Calculated properties

TM gives copper platinum cobalt oxide (CuPtCo₂O₄) (space group P2/c, monoclinic) (under an applied pressure of 6 GPa) a computed band gap of 0.00 eV.

PBEsol+DMFT predicts that Ge1 Rh2 Si1 Sr1 (space group I4mm, tetragonal) has a computed band gap of 0.00 eV.

HSE06+D3 gives Ga5Al3TeSe7 (space group P3m1) (at 6 GPa) a computed band gap of 0.70 eV.

DFT-HSE06 predicts that the Sc-Li-Cu compound Sc₂LiCu₂ (space group I4/mmm, tetragonal) has a computed band gap of 0.00 eV.

DFT-PBEsol predicts that the Ti-Pt compound Ti₅Pt (space group Cmmm, orthorhombic) (under uniaxial strain of +3% in the [010] direction) has a computed band gap of 0.00 eV.

GLLB-SC predicts that a nanosheet of As1 Cl1 Te1 has a computed band gap of 2.71 eV.

HSE03 gives ordered Bi₂S₁.₅Te₁.₅ (space group Cm, monoclinic) (biaxial ε_∥ = +3%, (0001) plane) a computed band gap of 0.47 eV. As measured, unstrained Bi2S1.5Te1.5 (alloy, R-3m) has a band gap of 0.2 eV (ARPES at 10-80 K).

DFT (LDA) gives Cl1 Li6 P1 S5 (space group F-43m, cubic) a computed band gap of 2.05 eV. In the lab, Cl1 Li6 P1 S5 (F-43m) shows a band gap of 3.88 eV (powder, UV-vis diffuse reflectance).

DFT-HSE06 gives AgHoO2 (space group R-3m) (on the lattice of NaHoO2) a computed band gap of 2.54 eV.

DFT-PBEsol predicts that AgAl (space group Pm-3m) has a computed band gap of 0.00 eV.

r2SCAN+SOC predicts that the La-Zn-In-Sn compound La₄Zn₄InSn₃ (space group Pm, monoclinic) has a computed band gap of 0.00 eV.

evGW0@r2SCAN gives Pd1 Se3 Si1 (space group C2/m, monoclinic) (under uniaxial strain of -2% in the [100] direction) a computed band gap of 2.07 eV.

DFT-HSE06 predicts that Ag2 S1 Se2 Si1 (space group Cmc2₁, orthorhombic) has a computed band gap of 1.84 eV.

GW (G0W0 from r2SCAN) gives Al2 Ga2 Mg1 O8 Zn1 (space group Imm2, orthorhombic) (biaxial ε_∥ = -1.5%, (001) plane) a computed band gap of 6.17 eV.

DFT (LDA) gives the Au-Ni-Sn compound AuNi₂Sn₃ (space group P6₃/mmc, hexagonal) a computed band gap of 0.00 eV.

PBEsol+DMFT gives A15 V3Sn (space group Pm-3n) (-1.5% biaxial strain in the (111) plane) a computed band gap of 0.00 eV. In the lab, unstrained V3Sn (Pm-3n) shows a band gap of 0 eV (a metal, no gap).

PBEsol+D3(BJ) predicts that Al2 As1 Ga1 In1 Sb3 (space group Pm, monoclinic) has a computed band gap of 0.00 eV.

DFT-HSE06 gives Lu2 O5 Sr3 Te1 (space group P4/mmm, tetragonal) (in the Sr₃Sc₂O₅Te lattice) a computed band gap of 3.07 eV.

rVV10 predicts that C₇H₈Cl₂O₄ (space group C2, monoclinic) (under an applied pressure of 2 GPa) has a computed band gap of 3.42 eV.

DFT-HSE06 predicts that Al1 Ge1 Li1 O6 Si1 (space group P2, monoclinic) (biaxial ε_∥ = +1%, (010) plane) has a computed band gap of 6.25 eV.

DFT-PBEsol predicts that Cd1 Cu2 Ge1 S2 Te2 (space group C2, monoclinic) has a computed band gap of 0.00 eV.

HSE06+D3(BJ) predicts that InSbSe3 (space group P3m1) has a computed band gap of 0.80 eV. Measurements on InSbSe3 (α, orthorhombic) find a band gap of 1.1 eV.

GW (G0W0 from r2SCAN) predicts that SrGaAlS4 (space group P4/nbm) has a computed band gap of 4.50 eV.

DSH gives C6H5FN2 (space group P-1) a computed band gap of 6.31 eV.